Computed values

Crystal  Space group  Case  Functional  Remark  Result  lab value
C11b WSi2  -  neutral tungsten vacancy defect (VW), 27-atom simulation cell  PBE  -  density of states within about 0.4 eV of the Fermi level 0.166 states/eV per atom  -
ZrTiN2 (zirconium titanium nitride)  R-3m  neutral zirconium-on-titanium antisite (ZrTi), 28-atom simulation cell  PBE  -  density of states within about 0.4 eV of the Fermi level 0.399 states/eV per atom  -
SrBaF2ClI  Pm  tellurium substituting for chlorine (TeCl) (9-fold site), x_Te = 25%  PBEsol  -  lattice constant a 8.138 Å; lattice constant b 4.301 Å; lattice constant c 8.621 Å; mean distance from the doped site to its 9 nearest neighbours 3.435 Å; change in volume per atom 3.217 %  -
4H-ZnS  -  antimony substituting for zinc (SbZn) (site 1 of 2), 1 out of 16  LDA  -  net spin moment of the cell 0.926 μB; largest spin moment on one atom 0.468 μB  -
MnCs2H5F  I4mm  -  HSE06  -  largest spin moment on one atom 3.182 μB  -
Lu2AlGaB8 (lutetium aluminum gallium boride)  Amm2  neutral lutetium vacancy defect (VLu), 24-atom cell, chemical potentials of the pure elements  r2SCAN+SOC  doubtful: it includes the strain energy of another functional's geometry  formation energy 3.95 eV  -
jacobsite (MnFe2O4)  -  -  PBEsol  not the ground state  theoretical band gap 0.00 eV  MnFe2O4 (Fd-3m): optical gap = 1.5 eV (nanostructure, 6 nm, diffuse reflectance)
CsKSnCl6 (cesium potassium tin chloride)  F-43m  -  PBEsol  -  volume 29.1 Å³/atom  -